DFT results

Calculations on a Sn atom occupying an In lattice site (site 6 of 6) in In6IrSSe2 (P1, No. 1) (3.33% Sn) with DFT (PBEsol) yield a lattice constant a of 6.531 Å, a lattice constant b of 6.729 Å, a lattice constant c of 7.655 Å, a mean distance from the doped site to its 4 nearest neighbours of 2.640 Å and a change in volume per atom of 0.515 %.
Calculations on Sc3Ti3FeBi2 (P-62m) with DFT (PBEsol) yield a lattice constant a of 7.375 Å, a lattice constant c of 3.841 Å, a density of 6.905 g/cm³, a mean distance to the nearest neighbour of 2.707 Å and a mean distance from Bi to its 9 nearest neighbours of 2.997 Å.
With r2SCAN meta-GGA, we obtain for As substituting for Si in Sc3SiC (Pm-3m) (1 in 7) a lattice constant a of 4.418 Å, a mean distance from the doped site to its 12 nearest neighbours of 3.151 Å and a change in volume per atom of -0.005 %.
With r2SCAN meta-GGA, we obtain for a Ga atom occupying a Hg lattice site (site 3 of 3) in Cd3Hg3S5Te (P3m1, No. 156) (1 in 9) a lattice constant a of 4.260 Å, a lattice constant c of 20.66 Å, a mean distance from the doped site to its 4 nearest neighbours of 2.334 Å and a change in volume per atom of -0.517 %.
With r2SCAN+D3(BJ), we obtain for a Bi atom occupying a Ti lattice site in titanium trisulfide (P21/m, No. 11) (1 in 8) a lattice constant a of 5.015 Å, a lattice constant b of 3.486 Å, a lattice constant c of 8.962 Å, a mean distance from the doped site to its 8 nearest neighbours of 2.837 Å and a change in volume per atom of 5.590 %.
With r2SCAN meta-GGA, we obtain for As3TeY4 (Pmmm, No. 47) a lattice constant a of 4.161 Å, a lattice constant b of 5.914 Å and a lattice constant c of 8.392 Å.
With r2SCAN meta-GGA, we obtain for PSSc4Se2 (P2/m, No. 10) a lattice constant a of 6.535 Å, a lattice constant b of 3.772 Å and a lattice constant c of 6.641 Å.
With r2SCAN meta-GGA, we obtain for Sc2CoNiGa10 intermetallic (P4/mmm, No. 123) a lattice constant a of 4.122 Å and a lattice constant c of 13.06 Å.
Calculations on cadmium gallium hafnium oxide (CdGa2HfO6) (P-3m1, No. 164) with HSE06 hybrid DFT yield a lattice constant a of 3.434 Å, a lattice constant c of 11.52 Å, a density of 7.429 g/cm³, a mean distance to the nearest neighbour of 1.963 Å and a shortest distance between two atoms of 1.771 Å.
With r2SCAN meta-GGA, we obtain for Zn substituting for Ga in InGaAl2O6 (R3m) (1 in 4) a lattice constant a of 3.159 Å, a lattice constant c of 35.91 Å, a mean distance from the doped site to its 5 nearest neighbours of 1.951 Å and a change in volume per atom of 0.520 %.
With r2SCAN meta-GGA, we obtain for AlAs2B (P-4m2, No. 115) a lattice constant a of 3.662 Å, a lattice constant c of 10.76 Å, a density of 4.318 g/cm³, a mean distance to the nearest neighbour of 2.245 Å and a shortest distance between two atoms of 2.161 Å.
With r2SCAN meta-GGA, we obtain for a S atom occupying a Se lattice site (4-fold site) in rubidium silver selenide (RbAgSe3) (C2/c, No. 15) (1 in 18) a lattice constant a of 6.559 Å, a lattice constant b of 12.27 Å, a lattice constant c of 7.864 Å, a mean distance from the doped site to its 2 nearest neighbours of 2.269 Å and a change in volume per atom of -0.372 %.
Calculations on a Mo atom occupying a Fe lattice site in hafnium iron antimonide (Hf5FeSb2) (C2/c, No. 15) (1 in 4) with r2SCAN meta-GGA yield a lattice constant a of 12.23 Å, a lattice constant b of 10.87 Å, a lattice constant c of 5.598 Å, a mean distance from the doped site to its 10 nearest neighbours of 2.771 Å and a change in volume per atom of 1.375 %.
Calculations on an O atom occupying a N lattice site (next to 3 Hf and 3 Sc) in scandium hafnium nitride (Sc5Hf3N8) (R-3m, No. 166) (1 in 16) with r2SCAN meta-GGA yield a lattice constant a of 6.371 Å, a lattice constant c of 15.59 Å, a mean distance from the doped site to its 6 nearest neighbours of 2.290 Å and a change in volume per atom of -0.094 %.
With HSE06 hybrid DFT, we obtain for a Co atom occupying a W lattice site in calcium tungstate (C2/c, No. 15) (1 in 4) a lattice constant a of 5.227 Å, a lattice constant c of 11.47 Å, a mean distance from the doped site to its 4 nearest neighbours of 1.663 Å and a change in volume per atom of -0.780 %.
Calculations on P substituting for N (site 6 of 7) in Nb2Mo6CN7 (P3m1) (14.3% P) with r2SCAN meta-GGA yield a lattice constant a of 2.914 Å, a lattice constant c of 23.44 Å, a mean distance from the doped site to its 6 nearest neighbours of 2.468 Å and a change in volume per atom of 5.132 %.
With r2SCAN meta-GGA, we obtain for a Mg atom occupying an In lattice site in LaNi2In intermetallic (Pmma, No. 51) (1 in 8) a lattice constant a of 5.264 Å, a lattice constant b of 4.100 Å, a lattice constant c of 7.160 Å, a mean distance from the doped site to its 4 nearest neighbours of 2.662 Å and a change in volume per atom of -0.210 %.
Calculations on an In atom occupying a Cd lattice site in stannite-type CdCu2GeTe4 (1 in 5) with r2SCAN meta-GGA yield a lattice constant a of 6.193 Å, a lattice constant c of 12.06 Å, a mean distance from the doped site to its 4 nearest neighbours of 2.844 Å and a change in volume per atom of 0.910 %.
Calculations on Si substituting for Cu (next to 4 Al and 4 Cu) in β1-Cu3Al (Fm-3m) (1 in 24) with r2SCAN meta-GGA yield a lattice constant a of 5.793 Å, a mean distance from the doped site to its 8 nearest neighbours of 2.528 Å and a change in volume per atom of 0.548 %.
With r2SCAN meta-GGA, we obtain for a Zn atom occupying a Ga lattice site in RuPdGaAl intermetallic (F-43m, No. 216) (1 in 8) a lattice constant a of 6.022 Å, a mean distance from the doped site to its 8 nearest neighbours of 2.626 Å and a change in volume per atom of -0.239 %.
With r2SCAN meta-GGA, we obtain for Chevrel-phase Mo3Se4 a lattice constant a of 9.704 Å and a lattice constant c of 11.38 Å. As measured, Mo3Se4 (R-3) has a = 9.545, c = 11.21 Å (diffraction).
With r2SCAN meta-GGA, we obtain for a Cu atom occupying a Si lattice site in Mn5Si3-type Si3Zr5 (P63/mcm, No. 193) (1 in 12) a lattice constant a of 7.988 Å, a lattice constant c of 5.590 Å, a mean distance from the doped site to its 11 nearest neighbours of 2.934 Å and a change in volume per atom of 0.063 %.
With r2SCAN meta-GGA, we obtain for a C atom occupying a B lattice site (site 4 of 4) in tungsten chromium boride (W3CrB4) (P1, No. 1) (1 in 16) a lattice constant a of 3.089 Å, a lattice constant b of 3.082 Å, a lattice constant c of 8.544 Å, a mean distance from the doped site to its 2 nearest neighbours of 1.807 Å and a change in volume per atom of -0.316 %.
Calculations on a Hf atom occupying a Co lattice site in B20 cobalt monosilicide (12.5% Hf) with r2SCAN meta-GGA yield a lattice constant a of 4.525 Å, a mean distance from the doped site to its 13 nearest neighbours of 2.636 Å and a change in volume per atom of 9.949 %.